{"formula": "PaRe", "sg": "Cmcm", "xc": "DFT-r2SCAN", "formation energy per atom [eV atom⁻¹]": 0.00}
{"formula": "ScPt3", "sg": "P6_3/mmc", "xc": "DFT-PBE", "formation energy per atom [eV atom⁻¹]": -1.01, "observed": "ScPt3 (Pm-3m): formation enthalpy -380 kJ/mol, or -0.98 eV/atom"}
{"formula": "Sr3Fe2O5Br2", "sg": "I4/mmm", "xc": "r2SCAN+U", "formation energy per atom [eV atom⁻¹]": -2.44}
{"formula": "Tl3Ag5Te4", "sg": "R3m", "xc": "DFT-PBE", "formation energy per atom [eV atom⁻¹]": -0.13}
{"formula": "YMgRh4Bi2", "sg": "P4/mmm", "xc": "DFT-r2SCAN", "formation energy per atom [eV atom⁻¹]": -0.42}
{"formula": "NaTaSe2", "sg": "P6_3/mmc", "xc": "r2SCAN+rVV10", "formation energy per atom [eV atom⁻¹]": -1.09}
{"formula": "Y2Fe3S6", "sg": "C2/m", "xc": "DFT-r2SCAN", "formation energy per atom [eV atom⁻¹]": -1.25}
{"formula": "Ba2CuO2Br", "sg": "R-3m", "xc": "DFT-r2SCAN", "formation energy per atom [eV atom⁻¹]": -2.27}
{"formula": "zinc metavanadate", "sg": "C2", "xc": "r2SCAN+U", "formation energy per atom [eV atom⁻¹]": -2.16}
{"formula": "MgZrN2", "sg": "I4_1/amd", "xc": "DFT-HSE06", "formation energy per atom [eV atom⁻¹]": -1.49}
{"formula": "CsTlSn2Te6", "sg": "P1", "xc": "DFT-r2SCAN", "formation energy per atom [eV atom⁻¹]": -0.38}
{"formula": "FePd6Bi", "sg": "Fm-3m", "xc": "DFT-r2SCAN", "formation energy per atom [eV atom⁻¹]": -0.16}
{"formula": "lanthanum sulfochloride", "sg": "P2_1/c", "xc": "DFT-PBE", "formation energy per atom [eV atom⁻¹]": -2.35}
{"formula": "BaFeGe2O6", "sg": "C2/c", "xc": "r2SCAN+U", "formation energy per atom [eV atom⁻¹]": -2.17}
{"formula": "dipotassium diselenide", "sg": "P-62m", "xc": "r2SCAN+rVV10", "formation energy per atom [eV atom⁻¹]": -1.11}
{"formula": "Mg2FeMoO6", "sg": "P1", "xc": "r2SCAN+U", "formation energy per atom [eV atom⁻¹]": -2.30}